compound & symmetry & case & expt. & method & remark & result \\
\hline
monoclinic CdZnW2O8 & P2 & -2% equibiaxial strain in (001) & - & DFT (PBEsol) & doubtful & hole effective mass m_h* harmonically averaged over directions 1.378 mₑ \\
rock-salt HfN & - & (001) biaxial strain, ε_∥ = -2.4%, ε_⊥ = 0 & - & revPBE & - & DOS within ~0.2 eV of E_F 0.301 states/eV per atom; Fermi-surface average of v_F 10.85 10⁵ m/s; strain energy E_s 30.41 meV atom⁻¹; average in-plane stress (tensile positive) -18.35 GPa \\
B2 LiMg & - & - & - & DFT (PBEsol) & - & lattice parameter along the a axis 3.415 Å; theoretical density 1.302 g/cm3; average nearest-neighbor distance 2.958 Å \\
monoclinic Ta2WPtSi4 & Pm & - & - & DFT (PBE) & - & DOS within ~0.2 eV of E_F 0.584 states/eV per atom \\
B20 PtAl & P213 & at 2 GPa & PtAl (B20, P213) at ambient pressure: a = 4.855 Å; PtAl (P213) at ambient pressure: density = 12.8 g/cm³ (X-ray) & DFT (r2SCAN) & - & lattice parameter along the a axis 4.862 Å; theoretical density 12.83 g/cm3; average nearest-neighbor distance 2.596 Å; shortest Pt–neighbor distance in the first coordination shell 2.596 Å; distance from Pt to its farthest first-shell neighbor 2.617 Å; relative change in volume ΔV/V_0 -0.944 % \\
BaSrZr2O6 & Fmm2 & - & - & PET-MAD-S 1.6+D3(BJ) (machine-learned potential) & doubtful: the cells may differ in a second way, such as a distortion that only some of them made, so their differences needn't come from the stated change & configurational energy (Pmm2 ordering taken as zero) -13.95 meV atom⁻¹ \\
Ta5NbC3N3 & Imm2 & - & - & PET-OMat-S (machine-learned potential) & - & ΔE_f -0.73 eV atom⁻¹ \\
La2MnAlO6 & R-3 & - & - & DFT (PBEsol) & - & calculated bandgap 0.00 eV \\
cubic ScSn3Ge4 & Pm-3m & - & - & DFT (PBE) & - & bulk modulus B 60 GPa \\
rock-salt YS & Fm-3m & - & density = 4.95 g/cm³ (cubic, theoretical density), a = 5.466 Å & DFT (PBEsol) & - & theoretical density 4.938 g/cm3; average nearest-neighbor distance 2.730 Å; lattice parameter along the a axis 5.459 Å; mean bond length between the Y site and its 6 nearest neighbours 2.730 Å \\
Fe7Ni & Im-3m & +1.5% uniaxial strain along [110] & - & DFT (PBE) & - & net magnetization 2.27 μB per atom \\
cubic HfFeSe & F-43m & +2.4% [111] uniaxial strain, lateral dimensions fixed & - & DFT (LDA) & doubtful: it includes the strain energy of another functional's geometry & strain energy E_s 15.88 meV atom⁻¹ \\
SnGeSi14 & P-42m & +3% uniaxial strain along [001] & - & DFT (r2SCAN) & - & atomic volume 21.3 Å3/atom \\
BiSn & Fm-3m & -1% uniaxial strain along [110] & - & DFT (PBE) & - & theoretical density 8.431 g/cm3; average nearest-neighbor distance 3.183 Å; shortest Sn–neighbor distance in the first coordination shell 3.183 Å; distance from Sn to its farthest first-shell neighbor 3.186 Å; avg. transverse strain ε_T 0.434 % \\
tetragonal Pb4SnSe5 & I4/mmm & +3% equibiaxial strain in (001) & - & MS2 & - & calculated bandgap 0.18 eV \\
Zr3Mo2VN6 & P3m1 & - & - & SevenNet-l3i5 (machine-learned potential) & - & isotropic shear modulus μ (Hill approximation) 90.25 GPa; Young's modulus E in the Hill approximation 245.7 GPa; elastic constant C11 387.3 GPa; elastic constant C12 222.7 GPa; elastic constant C13 225.9 GPa; elastic constant C33 576.1 GPa \\
rhombohedral AgCuAl & R3m & - & - & DFT (LDA) & doubtful & DOS within ~0.2 eV of E_F 0.281 states/eV per atom \\
cubic CoNiAl & F-43m & - & - & LAK & - & DOS within ~0.2 eV of E_F 1.204 states/eV per atom; Fermi-surface average of v_F 2.570 10⁵ m/s; spin polarisation in the vicinity of the Fermi level -69.16 %; largest on-site spin moment 2.017 μ_B \\
monoclinic ScLuAl2O6 & P21/c & - & - & SevenNet-l3i5 (machine-learned potential) & - & bulk modulus B 145 GPa \\
14H-SiC & - & at 7.5 GPa & SiC (phase not stated) at ambient pressure: electron mass = 0.6 m_e & DFT (PBEsol) & - & electron effective mass m* 0.46 mₑ \\
hexagonal SrGa2 & P6/mmm & +1.6% [1-100] uniaxial strain, lateral dimensions fixed & - & DFT (PBE) & - & DOS within ~0.2 eV of E_F 0.457 states/eV per atom; Fermi-surface average of v_F 5.342 10⁵ m/s \\
rhombohedral Sr2N & R-3m & [0001] axis strained uniaxially by +2.4% & - & DFT (PBEsol) & - & atomic volume 29.2 Å3/atom \\
2H-GaSb & - & - & - & DFT (r2SCAN) & - & atomic volume 28.8 Å3/atom \\
Ga8PAs7 & Cm & - & - & HSE06@PBE & - & calculated min. direct gap 1.029 eV \\
hexagonal BN & - & +1.5% equibiaxial strain in (0001) & - & DFT (LDA) & - & strain energy E_s 13.25 meV atom⁻¹; average in-plane stress (tensile positive) 15.83 GPa \\
spinel ZnIn2O4 & - & +2% [111] uniaxial strain, lateral dimensions fixed & - & DFT (PBE) & - & strain energy E_s 3.336 meV atom⁻¹; uniaxial stress (+ tensile, − compressive) 4.356 GPa \\
hexagonal HfSiC2 & P-6m2 & - & - & r²SCAN+rVV10 & - & theoretical density 7.366 g/cm3; average nearest-neighbor distance 2.010 Å; lattice parameter along the a axis 3.481 Å; c-axis length 4.954 Å; mean bond length between the Hf site and its 3 nearest neighbours 2.010 Å \\
orthorhombic Pb2ZrTiO6 & Pmm2 & - & - & revPBE & - & calculated min. direct gap 2.406 eV \\
Al2PAs & P-4m2 & - & - & DFT (PBE) & without LO-TO splitting & highest phonon wavenumber at q = 0 (without LO–TO splitting) 403 1/cm \\
orthorhombic BaTiO3 & - & +1% equibiaxial strain in (001) & - & PET-OMAD-S (machine-learned potential) & - & strain energy E_s 2.563 meV atom⁻¹; average in-plane stress (tensile positive) 3.147 GPa \\
GeBi2Sb2S7 & P-3m1 & - & - & r²SCAN+rVV10 & doubtful & hole effective mass m_h* harmonically averaged over directions 0.392 mₑ \\
tetragonal BaSrF4 & P4/mmm & - & - & DFT (PBE) & - & minimum optical phonon frequency ω_min at the Γ point (imaginary modes negative) 101.9 1/cm; relative permittivity ε_r (electronic contribution, averaged over directions) 2.286; direction-averaged n(0) 1.512; birefringence (n_e − n_o) 0.002 \\